Compound, Symmetry, System, Method, Result, lab value
monoclinic InSc2KTe4, No. 10, -, HSEsol, mean atomic volume 30.6 Å3/atom, -
cubic Lu2CaO4, No. 227, "gap: HSE06, wavelength: 589, thickness: 500", "an independent-particle absorption spectrum (r2SCAN, shifted to HSE06's gap)", calculated offset of the absorption edge above E_g 0.10 eV; polarization anisotropy of the absorption onset 0.00 eV; absorption coefficient at 589 nm 0.00 per μm; photovoltaic efficiency limit for an absorber thickness of 500 nm 0.0 %; refractive index at 589 nm 1.89; birefringence Δn at 589 nm 0.000, -
trigonal S2Cl4O3, No. 143, -, r2SCAN+D4, E_form -0.66 eV/atom, -
NbBr5, P-1, -, hybrid DFT (HSE06), calculated lowest direct bandgap 2.55 eV, -
rhombohedral Ac2CoNiO6, No. 148, -, r2SCAN+U, mass per unit volume 9.26 g/cm^3; formation energy with respect to competing phases -11 meV/atom, -
monoclinic Ti2YLaO6, No. 11, -, DFT (r2SCAN), calculated energy gap 0.14 eV, -
K3Pt10Ge6, Immm, -, DFT (r2SCAN), magnetization M 0.00 μB per atom, -
Ti2Ge3O10, Cm, -, DFT (r2SCAN), calculated energy gap 2.11 eV, -
LiSr2Ag, Fm-3m, -, DFT (r2SCAN), magnetization M 0.00 μB per atom, -
hexagonal Hg2La, No. 191, -, DFT (r2SCAN), mean atomic volume 26.5 Å3/atom, volume 25.83 Å³/atom (diffraction)
hexagonal AgY3GeS7, No. 173, -, hybrid DFT (HSE06), mean atomic volume 20.8 Å3/atom, -
rhombohedral NaSbSe2, No. 166, -, DD-r2SCANH with spin-orbit coupling, offset of the lowest direct gap above the band gap computed with DD-r²SCANH 0.22 eV, -
orthorhombic PdMgCsF5, No. 74, -, r2SCAN+rVV10, magnetization M 0.00 μB per atom, -
RbNa3GeO3, P21, -, DFT (r2SCAN), mean atomic volume 19.6 Å3/atom, -
monoclinic barium metaborate, No. 14, -, r2SCAN+rVV10, mass per unit volume 4.78 g/cm^3; cohesion energy 6.69 eV/atom, "BaB2O4 (β, R3c): density 3.85 g/cm³ (calculated from X-ray cell, X-ray diffraction)"
tetragonal Al2Ga3Mn5, No. 123, -, DFT (r2SCAN), magnetization M 0.00 μB per atom, -